When WMnFeB2 in Imm2 is calculated with r²SCAN, the volume is 9.8 Å³ per atom.
We ran HSEsol on tetragonal CsAuBr3 perovskite in I4/mmm and found that its volume is 34.0 Å³ per atom.
We ran r2SCAN+rVV10 on Sr2PdWO6 in P21/c and found that its energy of formation is -2.46 eV per atom.
We ran r²SCAN on Dy2SeS2 in P-3m1 (remark: 4f moments left out) and found that its net moment is 0.00 μB per atom.
When MoSiN2 in I-42d (no spin) is calculated with r2SCANh, the calculated band gap is 0.00 eV.
We ran r2SCAN+rVV10 on Cs2CaScI6 in P-6m2 and found that its volume is 42.4 Å³ per atom.
We ran r²SCAN on ScWOs2B2 in P-62m and found that its volume is 12.1 Å³ per atom.
We ran r²SCAN on Sr7Co2O11 in I4/mmm and found that its energy of formation is -2.47 eV per atom.
When Sr2CoO2(BO3) in P1 is calculated with r2SCAN+U, the volume is 12.1 Å³ per atom.
We ran r²SCAN on Bi2Al2V2O9 in Pbam and found that its volume is 12.9 Å³ per atom.
When NiNb3Se6 in P6322 is calculated with PBE, the volume is 19.9 Å³ per atom.
We ran PBEsol+DMFT at 600 K, paramagnetic on vanadium monoxide in Amm2 (double counting: following, kelvin: 600) and found that its paramagnet's gap by DMFT is 1.8 eV, its paramagnet's largest lasting local moment along one axis by DMFT is 2.8 μB and its largest instantaneous local moment along one axis by DMFT is 2.92 μB.
We ran r2SCAN+U on tavorite lithium iron hydroxyphosphate and found that its volume is 9.7 Å³ per atom. Experiment gives LiFe(PO4)(OH) (P-1) a volume of 9.71 Å³/atom (293 K, diffraction).
We ran PBE on BeZrN2 in P21/c and found that its volume is 11.7 Å³ per atom.
When BaMn3O4 in P21/m is calculated with r2SCAN+U, the volume is 15.1 Å³ per atom.
When BaLaNbVO6 in C2/m is calculated with r²SCAN, the largest atomic moment is 1.85 μB, the magnetisation is 0.00 T and the lead of parallel spins over the best other order is -92 meV per magnetic atom.
When Ca3Pa2Si10 in R-3m is calculated with r²SCAN, the largest atomic moment is 0.66 μB, the magnetisation is 0.00 T, the size of the spin polarisation at Fermi level is 0.0 % and the lead of parallel spins over the best other order is -8 meV per magnetic atom.
When LuAgS2 in I41md is calculated with r2SCANh, the calculated band gap is 1.95 eV.
When Ca3Lu2Hf3O12 in P1 is calculated with r²SCAN, the density is 7.77 g/cm³, the energy above competing phases is 33 meV/atom and the cohesive energy is 7.08 eV/atom.
When CaSn2 in Cmcm is calculated with r²SCAN, the volume is 27.7 Å³ per atom.
We ran r²SCAN on Ti3Co4Ge3 in Imm2 (no spin) and found that its energy of formation is -0.52 eV per atom.
When WNi6Be in P4/mmm is calculated with r²SCAN, the density is 10.58 g/cm³, the cohesive energy is 5.08 eV/atom and the states at Fermi level is 0.236 per eV per atom.
We ran r2SCAN+U on Sr2CuFeO5 in P4/mmm and found that its density is 5.52 g/cm³.
When RhHgPb in P4/mbm is calculated with r2SCAN+rVV10, the volume is 21.2 Å³ per atom.
We ran r2SCAN+U+rVV10 on Mn4NBr5 in P31m and found that its density is 4.14 g/cm³ and its energy above competing phases is 82 meV/atom.
When Rb4O15 in P1 is calculated with r²SCAN (remark: the magnetic order is undecided), the net moment is 0.21 μB per atom.
When CuPt-ordered In2AsP is calculated with r2SCAN+rVV10, the shear modulus is 31 GPa and the Young's modulus is 80 GPa.
We ran r2SCAN+rVV10 on LiCaAl3N4 in I41/a and found that its density is 3.09 g/cm³, its energy above competing phases is 12 meV/atom and its cohesive energy is 5.25 eV/atom.
We ran r2SCAN+U+rVV10 on SrFeGaO4 in P2/m and found that its energy of formation is -2.21 eV per atom.
When corundum-type thulium(III) sulfide is calculated with PBE (remark: 4f levels left out), the calculated band gap is 2.54 eV. In experiments on Tm2S3 (cubic), the band gap is 2.43 eV.
When KYTi2Te6 in P-31m is calculated with r2SCAN+rVV10, the density is 4.70 g/cm³, the energy above competing phases is 90 meV/atom, the cohesive energy is 4.09 eV/atom and the states at Fermi level is 0.15 per eV per atom.
When Rb2MnCl5 in Cmcm is calculated with r2SCAN+U, the calculated least direct gap is 1.21 eV.